DFT results

palladium(II) selenite (P21/m), -2.4% (001) biaxial strain
functional: rVV10
V/N: 15.3 Å³ per atom
experimental value: unstrained PdSeO3 (P21/m): volume = 15.14 Å³/atom (193 K, diffraction)

InPtAl5 (P4/mmm)
functional: DFT (LDA)
mean density of states in a window of roughly ±0.2 eV centred on EF: 0.400 states/eV per atom

Mg5SSe4 (I4/mmm), +1.5% biaxial strain in the (001) plane
functional: evGW@r²SCAN
calculated lowest direct bandgap: 3.568 eV

aluminium phosphide (P42/mnm), +1.5% uniaxial strain parallel to [001]
functional: DFT-r2SCAN
calculated lowest direct bandgap: 1.965 eV
experimental value: unstrained AlP (F-43m): smallest direct gap = 3.62 eV (experimental value from Madelung's handbook)

caesium dichloroiodide (P63/mmc)
functional: DFT-HSE06
calculated lowest direct bandgap: 3.603 eV

Hf2NbAlC4 (Pmmm)
functional: SevenNet-l3i5 (machine-learned potential)
remark: without LO-TO splitting
highest optical phonon frequency at Γ: 723 cm⁻¹

orthorhombic copper germanium selenide (Imm2), +0.5% (010) biaxial strain
functional: DFT-PBEsol
V/N: 21.3 Å³ per atom
experimental value: unstrained Cu2GeSe3 (Cc): volume = 21.48 Å³/atom (293 K, diffraction)

HfTe2S (P21/m)
functional: r²SCAN+D3(BJ)
lowest ω_opt(Γ) (< 0 if imaginary): 49.30 cm⁻¹